First-principles data

Formula; Symmetry; Case; lab value; Method; Remark; Result
Rh4Co6NiRu; P-1, no. 2; -; -; vdW-DF2; -; "average DOS within approximately ±0.4 eV of the Fermi level 1.481 states/eV per atom; spin polarization near EF -12.11 %; largest atomic spin magnetic moment 1.550 μ_B"
YFe2; Fd-3m, no. 227; -; ordered moment 1.77 μB (cubic, for Fe, from net magnetization and neutron Y moment); PBEsol; -; "average DOS within approximately ±0.2 eV of the Fermi level 0.954 states/eV per atom; spin polarization near EF 0.65 %; largest atomic spin magnetic moment 1.696 μ_B"
BaTi2AlO6; Cm, no. 8; +1% uniaxial strain along [001]; -; r2SCAN; -; "longest Ba bond length in the first coordination shell 2.631 Å; average strain perpendicular to the loading direction -0.277 %"
α-Ti; P63/mmc, no. 194; +6.75% shear strain between [0001] and [11-20]; -; MEAM (force field); -; "E_strain 9.587 meV/atom; shear component of the stress tensor 2.614 GPa"
CrS; P63/mmc; -; -; MS0; not the ground state; magnetization M 1.8 μB per atom
BaLu2O4; Fd-3m, no. 227; -; -; MACE-MPA-0 (machine-learned potential); without LO-TO splitting; ω_max(Γ) 553 cm⁻¹
Sn4CSi3; Amm2, no. 38; +1% biaxial strain in the (001) plane; -; PET-MAD-S 1.6 (machine-learned potential); -; atomic volume 24 A^3/atom
GaAl2Sb3; P3m1, no. 156; P3m1 order with 33% unlike pairs; -; r2SCAN+D4; -; atomic volume 29 A^3/atom
RbTlAg2Te2; Pmma, no. 51; P2/m order with 50% unlike pairs; -; PBEsol; -; atomic volume 31 A^3/atom
Ca4SiGe3; Cm, no. 8; -; -; r2SCAN; -; atomic volume 24 A^3/atom
HfTi2Cr2N5; R3m, no. 160; +2.4% biaxial strain in the (0001) plane; -; r2SCAN; -; theoretical band gap Eg 0.0 eV
PtPdHgIn; Pmmm, no. 47; at 4 GPa; -; PBEsol; -; atomic volume 17 A^3/atom
Zn2SbTi3O8; R-3m, no. 166; -; -; PBEsol; -; E_form -2.2 eV/atom
Nb2NiAl3; P63/mmc, no. 194; -1.2% biaxial strain in the (10-10) plane; -; MACE-MPA-0 (machine-learned potential); -; "E_strain 4.711 meV/atom; mean in-plane stress σ∥ (positive = tensile) -4.270 GPa"
GeSi5; P-3m1, no. 164; -1% uniaxial strain along [0001]; -; CHGNet 0.3.0 (machine-learned potential); without LO-TO splitting; ω_max(Γ) 395 cm⁻¹
CoCu; Cmmm, no. 65; at 2 GPa; -; MEAM (force field); -; atomic volume 12 A^3/atom
KBi2NbSe6; C2/m, no. 12; -; -; SevenNet-0 (machine-learned potential); -; atomic volume 31 A^3/atom
Nb2NiPt; Pmm2, no. 25; at 2 GPa; -; r2SCAN; -; atomic volume 15 A^3/atom
LuTaO4; Cmc21, no. 36; -; LuTaO4 (P2/c): volume 11.92 Å³/atom (diffraction); optPBE-vdW; -; atomic volume 13 A^3/atom
Rh3Cd2In; P4/mmm, no. 123; -; -; HSE06; -; "second-order elastic constant C33 201.7 GPa; second-order elastic constant C44 97.71 GPa; Poisson's ratio (Voigt–Reuss–Hill average) 0.311; aggregate compressional wave velocity VP 4.715 km/s; isotropic aggregate VS 2.469 km/s; Debye temperature derived from elastic moduli 324.4 K"
CdSnO3; R-3c; +2% biaxial strain in the (0001) plane; -; r2SCAN; doubtful: two programs disagree under PBEsol; E_strain 10.80 meV/atom
Cu4Sb4Se3STe4; Pm, no. 6; -; -; rev-vdW-DF2; doubtful: the gap is so narrow that the bands may be inverted; orientationally averaged effective hole mass (harmonic average) 0.472 mₑ
Nb3TeCl7; P3m1; -; -; r2SCAN+D3(BJ); -; E_form -1.5 eV/atom
Pt4Cd3Al; I4/mmm, no. 139; -; -; r2SCAN+rVV10; -; average DOS within approximately ±0.2 eV of the Fermi level 0.208 states/eV per atom
TaPt2Pd; Pmmn, no. 59; -; -; r2SCAN+rVV10; doubtful: it includes the strain energy of another functional's geometry; E_form -0.7 eV/atom
Ti5Ge2Si3; P2/m; -; -; PBEsol; -; atomic volume 15 A^3/atom
β-Sn; -; +2.4% uniaxial strain along [001], other dimensions held; -; PBEsol; -; "average DOS within approximately ±0.2 eV of the Fermi level 0.480 states/eV per atom; average band velocity magnitude at EF 12.41 10⁵ m/s; uniaxial tensile stress (negative in compression) 1.969 GPa"
Co3Sn2AgIn2; R3m; -; -; PET-OMat-S (machine-learned potential); without LO-TO splitting; ω_max(Γ) 194 cm⁻¹
ScFeC2; P4/nmm; -; -; r2SCAN; -; magnetization M 0.5 μB per atom
Ti3Mo4; I4/mmm, no. 139; -; -; EAM (force field); -; atomic volume 16 A^3/atom
SnPbAs2; R3m, no. 160; +1.2% shear strain between [11-20] and [1-100]; -; rMS-RPBEl; -; "average DOS within approximately ±0.2 eV of the Fermi level 0.455 states/eV per atom; average band velocity magnitude at EF 7.893 10⁵ m/s"
Cu3Mg; Pm-3m; -; -; LDA; doubtful; average band velocity magnitude at EF 10.57 10⁵ m/s